First-principles data

Zr2Ge2PCl (P4mm), neutral Cl-on-Ge antisite defect, 24-atom cell, chemical potentials of the pure elements by GGA-PBE → E_form 1.1 eV
GaAl3O6 (R3), neutral O vacancy (site 1 of 2), 40-atom cell by HSE06@PBE → calculated width of the largest electronic gap close to EF 4.883 eV, calculated highest occupied to lowest unoccupied eigenvalue gap 4.883 eV [measured: GaAl3O6 (alloy, R-3c): band gap = 7.88 eV (film, XPS energy-loss onset)]
In3GaAl2N6 (P3m1), In-site Sc (site 3 of 3), on 1 of 9 sublattice sites by HSE → calculated width of the largest electronic gap close to EF 1.463 eV, calculated highest occupied to lowest unoccupied eigenvalue gap 1.463 eV
Nb, thin (001)-oriented layer, approximately 12 Å thick, with Mo on the outermost Nb sites by GGA-PBEsol (remark: doubtful) → total magnetic moment per atom 0.1 μB per atom
pyrochroite H2MnO2 (P-3m1) by rev-vdW-DF2 (remark: not the ground state) → maximum atom-resolved spin moment 4.501 μ_B [measured: ordered moment = 4.9 μB (trigonal, for Mn, 4.2 K)]
ordered Ta3Sn0.5Ge0.5 (Pm-3), Ge-site Si, on 1 of 4 sublattice sites by LDA (remark: doubtful: it includes the strain energy of another functional's geometry) → ΔE_sub -0.5 eV
Ti2CuAl (110) (Pmmm), 4.6 Å thin film by r²SCAN → work function φ 4.6 eV
La2S2Te (Fmmm) by HSE06+D3(BJ) → calculated bandgap 1.8 eV
RhSi (P2_1/c) by GGA-PBEsol (remark: doubtful: it includes the strain energy of another functional's geometry) → E_f -0.9 eV atom⁻¹ [measured: RhSi (P213): formation enthalpy = -122.17 kJ/mol]
ordered Hf0.25Zr0.75O2 (P1) by TPSS → hole eff. mass (directional harmonic avg.) 1.892 m_0
PtAu (P-6m2), (11-20) surface, 6.9 Å film by GGA-PBE (remark: doubtful: it includes the strain energy of another functional's geometry) → surface energy σ 1.3 J m-2
Cu7AgCd4 (Amm2) by PBE+D4 (remark: doubtful: it includes the strain energy of another functional's geometry) → enthalpy of mixing ΔH_mix from the P63/mmc end members Cu2Cd and Ag2Cd 17.31 meV per atom
Fe (Fm-3m), (001) surface, 8.5 Å film by GGA-PBEsol (remark: doubtful) → near-Fermi-level density of states (DOS, window half-width ≈ 0.2 eV) 1.063 states/eV per atom, spin polarisation in the vicinity of the Fermi level -6.63 %, maximum atom-resolved spin moment 2.560 μ_B
Ba3NBi (10-10) (P6_3/mmc), 20.2 Å thin film by GGA-PBE → mean distance to the closest neighbouring atom 2.920 angstrom, slab thickness d between the centres of the outermost atoms 17.64 angstrom, closest atom–atom distance 2.628 angstrom
ordered Ta0.5Nb0.5N (Pc) by GGA-PBEsol → transverse sound velocity vt of the polycrystalline aggregate 4.703 km/s, Debye characteristic temperature from elastic data 702.8 K
Zn4SeTe3 (Cm) by Stillinger-Weber (force field) → atomic volume 27 Å³ per atom